zinc-blende gallium monophosphide (F-43m) | GW (G₀W₀@PBEsol) | computed band gap E<sub>g</sub> 2.1 eV; vs experiment: band gap = 2.34 eV (zinc blende, 10 K)
Nb2O5 (P2/m) | HSE06@PBE | computed band gap E<sub>g</sub> 3.6 eV; vs experiment: band gap = 3.1 eV (monoclinic, powder, diffuse reflectance spectroscopy)
rhombohedral Sn<sub>2</sub>Rb<sub>2</sub>O<sub>3</sub> (R-3m), (0001) biaxial strain, ε = -0.5% | PBE | E(ε) − E(0) 0.467 meV per atom | mean in-plane normal stress in the tension-positive convention -0.469 GPa
rhombohedral NiAgAsCl (R3m), pressure: 5 GPa | PBE+rVV10L | computed band gap E<sub>g</sub> 0.0 eV
rhombohedral SnZrPb<sub>2</sub>O<sub>6</sub> (R3m) | PBEsol | formation enthalpy -2.1 eV/atom
tetragonal Hf<sub>2</sub>Ba<sub>2</sub>O<sub>5</sub>S (I4/mmm), -0.75% axial strain in the [110] direction | PBE | strain averaged over the two transverse directions 0.186 %
orthorhombic Ti<sub>2</sub>TaZrSi<sub>4</sub> (Cmmm), -1% axial strain in the [100] direction | PBEsol | N(E) within ~0.2 eV of E<sub>F</sub> 0.574 states/eV per atom | E(ε) − E(0) 0.839 meV per atom | applied uniaxial stress (σ > 0 for tension) -1.497 GPa
cubic BiCl<sub>3</sub> (bismuth(III) chloride) (Pm-3m) | PBEsol (remark: doubtful; without LO-TO splitting) | highest Γ-point phonon frequency 87 1/cm
tetragonal AuCoErB<sub>2</sub> (I-4m2) | PBEsol | N(E) within ~0.2 eV of E<sub>F</sub> 1.625 states/eV per atom | spin polarisation near the Fermi level -62.71 % | largest atomic spin magnetic moment 2.617 Bohr magnetons
Mo2SSe3 (P-3m1), P-3m1 order with 20% unlike pairs | r2SCAN | computed band gap E<sub>g</sub> 0.6 eV
rhombohedral ZnSnO<sub>3</sub> (zinc tin trioxide) (R3c) | PBE | ρ<sub>calc</sub> 6.558 g/cm³ | mean NN distance 2.034 angstrom | a-axis lattice constant 5.350 angstrom | unit-cell parameter c 14.22 angstrom | minimum nearest-neighbour distance for Sn 2.074 angstrom; vs experiment: a = 5.262, c = 14.003 Å (powder)
tetragonal MnZrSr<sub>2</sub>O<sub>6</sub> (P4/mmm) | AM05 (remark: not the ground state; doubtful) | N(E) within ~0.2 eV of E<sub>F</sub> 0.205 states/eV per atom | spin polarisation near the Fermi level 96.68 %
cubic ReTiPb<sub>2</sub>O<sub>6</sub> (Fm-3m) | MACE-MPA-0 (machine-learned potential) (remark: without LO-TO splitting) | highest Γ-point phonon frequency 660 1/cm
Al4PAs2Sb (Pm) | PET-MAD-S 1.6 (machine-learned potential) | Θ<sub>D</sub> (elastic) 374.0 K
rhombohedral CuCrSe<sub>2</sub> (copper chromium diselenide) (R-3m) | PBE | N(E) within ~0.2 eV of E<sub>F</sub> 0.238 states/eV per atom | mean carrier speed at the Fermi energy 4.053 10⁵ m/s | spin polarisation near the Fermi level 72.03 % | largest atomic spin magnetic moment 2.923 Bohr magnetons
hexagonal AgCaAs (P-62m), (0001) biaxial strain, ε = -0.8% | PBE | a-axis lattice constant 7.198 angstrom | unit-cell parameter c 4.332 angstrom | ρ<sub>calc</sub> 5.712 g/cm³ | mean NN distance 2.833 angstrom | shortest Ag–neighbor distance in the first coordination shell 2.749 angstrom | longest Ag–X distance (X = first-shell neighbor) 3.382 angstrom; vs experiment: unstrained AgCaAs (hexagonal P-62m): a = 7.204, c = 4.27 Å (powder XRD)
Ga4TeSeS2, 2D slab, isotropic in-plane strain of +4% | r2SCAN+D3(BJ) | E(ε) − E(0) 27.03 meV per atom | average in-plane stress σ<sub>2D</sub> (+ tensile, − compressive) 3.293 N/m
tetragonal PdLi<sub>2</sub>I<sub>6</sub> (I4/mmm), pressure: 1.5 GPa | PBE | dilatation ΔV/V -7.679 %
chalcopyrite cadmium tin diarsenide | r2SCAN+D3(BJ) | elastic stiffness constant C<sub>44</sub> 35.29 GPa | Poisson's ratio ν<sub>H</sub> in the Hill approximation 0.308 | polycrystalline longitudinal sound velocity 4.045 km/s | aggregate shear-wave velocity V<sub>S</sub> 2.130 km/s | Θ<sub>D</sub> (elastic) 233.7 K; vs experiment: transverse speed of sound = 2.06 km/s, Debye temperature = 234 K (chalcopyrite, calorimetric, 0 K value, low-temperature specific heat)
cubic PtCo<sub>2</sub>Ge (Fm-3m) | PBE | magnetic moment 0.7 μB per atom
Sn2SbS2Br3 (Cmc21) | HSE06@PBE | computed min. direct gap 1.574 eV
GaIn<sub>5</sub>Se<sub>6</sub>, two-dimensional (2D) nanosheet, +2% equibiaxial in-plane strain | PBEsol | conduction band minimum below the vacuum level 4.5 eV
orthorhombic NbTaAl<sub>2</sub>O<sub>8</sub> (Pnc2), under biaxial strain of +1.5% in the (100) plane, other dimensions fixed | PBEsol | average electron effective mass 1.03 m_0
trigonal CdPbSSe (P3m1), lattice fixed to that of PbZnSSe | revPBE+D3(BJ) | computed band gap E<sub>g</sub> 0.3 eV
tetragonal TiZrSr<sub>2</sub>O<sub>6</sub> (P4/mmm) | PBEsol | volume 13 Å³/atom
cubic BaTiO3 (Pm-3m), -1.2% biaxial strain in the (001) plane | rigid-ion Morse (force field) | E(ε) − E(0) 2.499 meV per atom | mean in-plane normal stress in the tension-positive convention -2.647 GPa
tetragonal Al<sub>3</sub>As<sub>2</sub>Sb (I-4m2), (001) biaxial strain, ε = -1% | PBE (remark: without LO-TO splitting) | highest Γ-point phonon frequency 364 1/cm
NiV2 (Fm-3m) | LDA | lowest optical-branch frequency at the BZ center (negative for an imaginary mode) 231.2 1/cm
orthorhombic Nb<sub>3</sub>TaN<sub>4</sub> (Pmm2) | PET-MAD-S 1.6 (machine-learned potential) | formation enthalpy -1.3 eV/atom
HfNbTi2O8 (P422), -2.4% biaxial strain in the (100) plane, other dimensions held | PBEsol | largest atomic spin magnetic moment 0.490 Bohr magnetons
Ba2LaSbO6 (R-3), +1% biaxial strain in the (0001) plane | r2SCAN | computed band gap E<sub>g</sub> 4.8 eV
hexagonal VTa<sub>2</sub>N<sub>3</sub> (P-6) | MACE-MPA-0 (machine-learned potential) | lowest optical-branch frequency at the BZ center (negative for an imaginary mode) 67.66 1/cm